* cubic NiPdRh₄S₈ (F4̄3m), at 3 GPa: DFT (PBE) density of states within about 0.4 eV of the Fermi energy 0.599 states/eV per atom
* rhombohedral SrMnOS (R3m), at 4 GPa: DFT (PBEsol) maximum site-projected spin moment 4.745 Bohr magnetons
* rocksalt InN (Fm3̄m), -0.75% biaxial strain in the (001) plane: MS2 volume per atom 12 Å^3/atom [experimental value: unstrained InN (P63mc): volume 15.39 Å³/atom (diffraction)]
* trigonal Mg₃Cd₂Zn₃O₈ (P3m1): PBE+D3 me* 0.19 m₀
* sperrylite (PtAs₂): HSE06 hybrid DFT calculated bandgap energy 0.5 eV [experimental value: band gap 0.8 eV (thermal gap)]
* RuNiSi2 (P4/mmm), at 6 GPa: DFT (PBEsol) relative change in volume ΔV/V0 -2.357 %
* PbGeSSe (Pmn21): rev-vdW-DF2 volume per atom 25 Å^3/atom
* tetragonal ordered AlP₀.₆As₀.₄ (I4̄m2), -0.75% biaxial strain in the (110) plane: PET-OMat-S+D3(BJ) (machine-learned potential) elastic strain energy 0.895 meV per atom, mean in-plane normal stress in the tension-positive convention -0.902 GPa
* CuBiN2 (I-42d): PET-MAD-S 1.6 (machine-learned potential) min. optical phonon freq. at Γ (imag. as negative) 86.32 cm-1
* cubic ZrSi (F4̄3m): vdW-DF-cx ΔEf 0.5 eV/atom [experimental value: ZrSi (phase not stated): formation enthalpy -35.3 kcal/mol (298 K)]
* rhombohedral ErZrC₂ (R3̄m): SevenNet-0 (machine-learned potential) (remark: without LO-TO splitting) highest Γ-point phonon frequency 637 cm-1
* monoclinic VFeP₂S₆ (C2), at 2 GPa: HSE06 hybrid DFT maximum site-projected spin moment 3.430 Bohr magnetons